Crystal, Space group, Theory, Calculated E_gap [eV], observed
ordered Ba0.5Ca1.5SiO4, "P-3, no. 147", HSE06, 6.6, -
Mn2RuBr7, "C2/m, no. 12", r2SCAN, 0.5, -
alpha-disilver carbonate, -, HSE06, 2.1, "Ag2CO3 (monoclinic, P21/m): band gap = 2.36 eV (powder, UV-vis diffuse reflectance)"
cubic sodium tungsten bronze (NaWO3), -, r2SCAN, 0.0, -
thorium oxide difluoride (ThOF2), "P6_3/m, no. 176", r2SCAN, 5.3, -
V2PtB2, Cmmm, r2SCAN, 0.0, -
Ru2P2O7, "P-31m, no. 162", HSE06, 2.0, -
Li5O(BO3), "P1, no. 1", HSE06, 6.2, -
LuCd2TaO6, R3, r2SCANh, 3.8, -
chalcopyrite AgFeSe2, "I-42d, no. 122", HSE06, 1.7, band gap = 0.23 eV (chalcopyrite)
Na5VO4F2, "P2_1, no. 4", DD-r2SCANH, 8.3, -
Ra2SnBr3Cl3, "P2_1/c, no. 14", HSEsol, 4.3, -
MDH (Mg(OH)2), "Pmn2_1, no. 31", HSE06, 5.9, -
YMnNi, P21/m, r2SCAN, 0.0, -
Tl4Ge2Te5, P-1, HSE06, 0.2, -
Ca2PtAl, "Amm2, no. 38", r2SCAN, 0.0, -
LiSrScF6, P21/c, DD-r2SCANH with spin-orbit coupling, 13.3, -
LaCeAsTe, "P2_1/m, no. 11", PBE, 0.0, -
RbCoFeF7, "Pc, no. 7", r2SCAN+U, 2.5, -
K3AsO4, "I-43m, no. 217", HSE06, 5.3, -
Y2SiBr2, "R-3m, no. 166", r2SCAN+rVV10, 0.2, -
KGeCl3, P212121, HSE06, 4.2, -
Ce2Mn2Cu6Al9, "R-3m, no. 166", r2SCAN, 0.0, -
CuSnF6, "P-1, no. 2", PBE, 0.3, -